{"formula": "K2AuSb", "sg": "Cmcm", "xc": "DFT-r2SCAN", "lattice constant a [Å]": 10.50, "lattice constant b [Å]": 7.856, "lattice constant c [Å]": 6.577, "expt.": "a = 10.45 Å (single crystal, single-crystal X-ray diffraction, on the paper's own axes)"}
{"formula": "Ta2Si", "sg": "I4/mcm", "case": "Be substitutional on Si (BeSi), 25% Be-doped", "xc": "DFT-r2SCAN", "lattice constant a [Å]": 6.144, "lattice constant c [Å]": 4.987, "mean distance from the doped site to its 10 nearest neighbours [Å]": 2.557, "change in volume per atom [%]": -2.014}